Computed values

Q: What does SevenNet-0 (machine-learned potential) give for Mg3HgS2Se2 in R3m?
A: The Voigt–Reuss–Hill shear modulus is 15.17 GPa, the isotropic Young's modulus in the Voigt–Reuss–Hill (VRH) scheme is 41.16 GPa, the C11 is 72.86 GPa, the C12 is 37.68 GPa, the C13 is 31.99 GPa and the C33 is 82.24 GPa.

Q: What does HSE give for TiPtSn in P63/mmc (on the lattice of TiPtAl)?
A: The DOS near EF (about ±0.2 eV) is 0.529 states/eV per atom.

Q: What does PBEsol+DMFT give for VTa2SiC4 in R3m, No. 160?
A: The maximum long-time d-shell magnetic moment in the paramagnetic phase is 0.227 μB, the maximum equal-time d-shell moment is 1.764 μB and the quasiparticle mass renormalization is 1.131.

Task: estimate the GGA-PBEsol result for NaBiS2 in P4/mmm, No. 123.
Answer: computed E_gap 0.00 eV
Experimentally, NaBiS2 (alloy, Fm-3m) has a band gap of 1.4 eV (nanostructure, optical absorption).

Task: estimate the DFT-LDA result for TiCr2S6 in C2/m, No. 12 (remark: doubtful: the run may have ended in a false, metastable or unconverged electronic or spin state).
Answer: DOS near EF (about ±0.2 eV) 1.422 states/eV per atom and maximum site-projected spin moment 0.000 μB

Q: What does r²SCAN give for VTi2Si3C6 in P3m1, No. 156 (pressure: 8 GPa)?
A: The DOS near EF (about ±0.4 eV) is 0.267 states/eV per atom.

Task: estimate the r²SCAN result for LaTiP2 in R-3m, No. 166.
Answer: E_f -1.43 eV per atom

Task: estimate the DFT-LDA result for MgScCuZn in F-43m, No. 216.
Answer: DOS near EF (about ±0.4 eV) 0.545 states/eV per atom

Q: What does PBEsol+SOC give for ReFe2Si in Fm-3m, No. 225?
A: The net spin moment is 0.64 μB/atom.

Task: estimate the rev-vdW-DF2 result for W4S4Te3Se in Cm, No. 8 (-0.8% uniaxial deformation along [010]) (remark: doubtful: the gap is so narrow that the bands may be crossed or inverted).
Answer: computed E_gap 0.05 eV

Task: estimate the BEEF-vdW result for Ta2RhAuCo2Cd2 in P-4m2, No. 115 (under biaxial strain of +1% in the (110) plane).
Answer: net spin moment 0.14 μB/atom

Q: What does MACE-MPA-0 (machine-learned potential) give for BeZn4S3Se2 in R3m, No. 160?
A: The lowest optical phonon frequency at Γ (imaginary shown as negative) is 42.58 cm-1.

Q: What does r2SCAN+D3(BJ) give for HfMoSnS6 in Cm?
A: The E_f is -0.99 eV per atom.

Q: What does HSE give for FeS in P6_3/mmc, No. 194 (remark: doubtful)?
A: The computed lowest direct band-gap energy E_dir is 0.477 eV.
In experiments on FeS (P-62c), the band gap is 0.1 eV (p-type).

Q: What does GW (G₀W₀@r2SCAN) give for Mg7Se5Te2 in R3m?
A: The computed lowest direct band-gap energy E_dir is 3.182 eV.

Q: What does vdW-DF-cx give for Sn3O4 in P2_1/c, No. 14?
A: The computed E_gap is 1.77 eV.
Measurements on Sn3O4 (P21/c) find a band gap of 2.46 eV (powder, nanostructure, UV-vis diffuse reflectance).

Q: What does GGA-PBEsol give for GeSi4 in I4_1/amd, No. 141?
A: The mean atomic volume is 20.5 Å^3/atom.

Task: estimate the GGA-PBEsol result for Cs5AuO2S in P4/mmm, No. 123.
Answer: θD from elastic constants 131.6 K

Task: estimate the PBEsol+DMFT result for Sn2CrTe2F2 in P-4m2 (+4.5% biaxial strain in the (001) plane, other dimensions held) (remark: not the ground state).
Answer: maximum long-time d-shell magnetic moment in the paramagnetic phase 4.454 μB and maximum equal-time d-shell moment 4.529 μB

Task: estimate the GGA-PBEsol result for As9Se4S2 in P-1.
Answer: computed E_gap 0.00 eV

Task: estimate the r2SCAN+D3(BJ) result for Pt3ZrTeSe7 in P3m1 (+1.5% uniaxial strain along [11-20]).
Answer: mean atomic volume 22.8 Å^3/atom

Q: What does r2SCAN+rVV10 give for CaCo2Sn7 in I4/mmm?
A: The DOS near EF (about ±0.2 eV) is 0.378 states/eV per atom.

Task: estimate the HSE result for ZrTa3Pt2Ge4 in P1, No. 1 (P1 atomic arrangement with 50% mixed pairs) (remark: doubtful: it includes the strain energy of another functional's geometry).
Answer: ΔE relative to the Cm configuration 16.68 meV/atom

Task: estimate the r²SCAN result for Hf6CN2 in P-31m (-1.5% biaxial strain in the (10-10) plane).
Answer: unit-cell edge length c 5.133 Å, crystallographic density Dx 13.29 g/cm3, ⟨dNN⟩ 2.229 Å, smallest first-neighbour distance of carbon 2.235 Å, maximum first-shell C–neighbour separation r_max 2.269 Å and lattice strain perpendicular to the (10-10) planes 0.702 %